DFT results

## C49-Si₂Ti, (001) surface plane, thickness t = 3.5 Å
optB88-vdW results
workfunction: 4.46 eV
measured: Si2Ti (Fddd): work function = 4 eV (approximate mid-value of reported values)

## GeSe₂ in Fdd2, no. 43, (100) surface plane, thickness t = 9.8 Å
HSE06@PBE results
calculated E_g (direct): 1.875 eV
measured: bulk GeSe2 (P21/c): band gap = 2.74 eV (at an unstated temperature)